First-principles data

ordered Sn0.25Si0.25Ge0.5 (space group Pmm2, #25) (-1% biaxial strain in the (010) plane) was studied in GFN1-xTB (tight binding), where its strain energy equals 1.634 meV per atom and its direction-averaged in-plane stress σ_ip (positive for tension) equals -0.980 GPa. Within rigid-ion Morse (force field), ordered Mg0.5Zn0.5O (space group R-3m, #166) (+2% uniaxial strain along [1-100]) is found to have a strain energy of 3.011 meV per atom and an axial stress under uniaxial loading (tensile positive) of 5.134 GPa. Within PET-OMAD-S+D3(BJ) (machine-learned potential), ordered In0.5Ga0.5Se (space group P63mc, #186) is found to have a volume per atom of 25 Å³ per atom. In2AlBN4 (space group Cm, #8) was studied in PET-MAD-S 1.6 (machine-learned potential), where its volume per atom equals 11 Å³ per atom. Within LDA, ordered Mg0.25Cd0.75O (space group P3m1, #156) (-0.5% uniaxial strain along [0001]) is found to have a ⟨ε_⊥⟩ of 0.226 %. Al4ZrC4 (space group P-3m1) (+1.5% shear strain between [11-20] and [0001]) was studied in PET-OMat-S (machine-learned potential), where its strain energy equals 1.013 meV per atom and its shearing stress equals 1.806 GPa. ordered RuGe0.25Si0.75 (space group R3, #146) was studied in PET-OMat-S (machine-learned potential) (remark: without LO-TO splitting), where its highest Γ-point phonon frequency equals 421 cm^-1. Measurements on unstrained CuO (C2/c) find a volume of 10.11 Å³/atom (diffraction). CuO (space group P42/mmc) (-0.8% biaxial strain in the (001) plane) was studied in r2SCAN, where its volume per atom equals 11 Å³ per atom. As measured, unstrained Au (Fm-3m) has a density of 19.3 g/cm³ (pure). As measured, unstrained Au (P63/mmc) has a = 2.9, c = 4.88 Å (diffraction). Within PBE, hcp Au (space group P63/mmc) (+1.6% biaxial strain in the (11-20) plane) is found to have a length of lattice vector a of 2.938 Å, a c-axis length of 4.951 Å, a mass density of 18.07 g/cm^3, an average distance from each atom to its closest neighbor of 2.845 Å, a d_min(Au–first shell) of 2.845 Å and a maximum distance from Au to its first-shell neighbors of 3.001 Å. When La5Re3CoO16 (P-1) is measured, the saturation moment per atom is 0.052 μB (powder, in a saturating field, 2 K, SQUID magnetization at 5 T). La5Re3CoO16 (space group P-1, #2) was studied in r2SCAN, where its magnetic moment per atom equals 0.2 Bohr magnetons per atom. HfMoO5 (space group Pmn21, #31) (-1.2% uniaxial strain along [010]) was studied in PBE, where its maximum distance from Mo to its first-shell neighbors equals 1.761 Å and its ⟨ε_⊥⟩ equals 0.230 %. InGa2BN4 (space group P3m1, #156) (at 12 GPa) was studied in PBE0@PBE, where its theoretical band gap E_g equals 2.9 eV. Within PET-OMAD-S (machine-learned potential), TaNbO5 (space group Pm, #6) (+2.4% biaxial strain in the (001) plane) is found to have a volume per atom of 14 Å³ per atom. In the lab, PdSe2 (Pbca) shows a volume of 21.20 Å³/atom (diffraction). PdSe2 (palladium diselenide) (space group Pa-3, #205) was studied in rVV10, where its volume per atom equals 21 Å³ per atom. Within PBEsol, Hf2TiSiO8 (space group I-4m2) is found to have a VRH shear modulus G of 78.83 GPa, a polycrystalline Young's modulus (Hill) of 211.0 GPa, a C11 of 381.1 GPa, a C12 of 93.10 GPa and a C13 of 145.2 GPa. In the lab, unstrained SiC (β, cubic, F-43m) shows a density of 3.21 g/cm³ (theoretical). β-silicon carbide (+1.5% biaxial strain in the (110) plane) was studied in PBEsol, where its mass density equals 3.134 g/cm^3, its average distance from each atom to its closest neighbor equals 1.896 Å, its d_min(C–first shell) equals 1.896 Å, its maximum distance from C to its first-shell neighbors equals 1.911 Å and its out-of-plane strain normal to (110) equals -0.422 %. Within SCAN, Pb3ZrSn2O9 (space group Amm2, #38) (remark: doubtful: it includes the strain energy of another functional's geometry) is found to have a heat of formation of -2.0 eV per atom. Within PBE, Si2CO6 (space group C222, #21) (remark: doubtful) is found to have a hole effective mass (harmonic mean over directions) of 2.431 m_0. Within PBE, CsReS4 (space group I41/amd, #141) is found to have a hole effective mass (harmonic mean over directions) of 1.154 m_0. Within LAK, Fe2Co2N (space group P4/mmm, #123) (-3.6% biaxial strain in the (001) plane, other dimensions held) is found to have a N(E) within ~0.2 eV of E_F of 0.606 states/eV per atom, a spin polarization ratio near the Fermi energy of -71.95 % and a largest atomic spin magnetic moment of 2.781 μB. Within HSE06@PBE, LiYPCl (space group R3m) (+2.25% biaxial strain in the (0001) plane) is found to have a theoretical band gap E_g of 2.9 eV. In experiments on unstrained TiO2 (Pbca), the volume is 10.72 Å³/atom (diffraction). brookite titania (space group Pbca, #61) (-1% uniaxial strain along [001]) was studied in Buckingham (force field), where its volume per atom equals 11 Å³ per atom. Within TASK, BaCaTi2O6 (space group Amm2) (+2% biaxial strain in the (001) plane, other dimensions held) is found to have a theoretical band gap E_g of 3.1 eV. Li4AuCuSb2 (space group R3m, #160) (+3% biaxial strain in the (0001) plane, other dimensions held) was studied in PBEsol (remark: without LO-TO splitting), where its highest Γ-point phonon frequency equals 379 cm^-1. Within r2SCAN, ordered Co2Ge0.5Si0.5 (space group P-6m2, #187) is found to have a N(E) within ~0.2 eV of E_F of 0.809 states/eV per atom. Within WC, rock-salt lithium chloride (+2% biaxial strain in the (001) plane, other dimensions held) is found to have an electron band mass of 0.46 m_0. Within r2SCAN, Ba3Ru2O7 (space group I4/mmm, #139) (on the lattice of Sr3Ru2O7) is found to have a N(E) within ~0.4 eV of E_F of 0.241 states/eV per atom, a spin polarization ratio near the Fermi energy of -59.65 % and a largest atomic spin magnetic moment of 1.443 μB. LiCuB2C2 (space group P-3m1, #164) was studied in PBEsol, where its heat of formation equals 0.0 eV per atom. ordered In0.5Ga0.5S (space group R3m, #160) was studied in PBE+D3(BJ), where its lowest optical-branch frequency at the BZ center (negative for an imaginary mode) equals 56.88 cm^-1. Within PBE, Sr2HfSnO6 (space group Fm-3m, #225) (remark: doubtful) is found to have a hole effective mass (harmonic mean over directions) of 1.225 m_0. Ag2CuSn (space group Pm, #6) (+1.2% biaxial strain in the (001) plane) was studied in PBEsol (remark: doubtful), where its strain energy equals 1.378 meV per atom. Measurements on TaSe2 (R3m) find a density of 8.6 g/cm³ (3R) and a = 3.428 Å (3R). Within PBE+D3(BJ), 3R-tantalum diselenide (space group R3m, #160) is found to have a mass density of 8.836 g/cm^3, an average distance from each atom to its closest neighbor of 2.595 Å, a length of lattice vector a of 3.425 Å, a c-axis length of 18.81 Å and a mean bond length between the Ta site and its 6 nearest neighbours of 2.596 Å.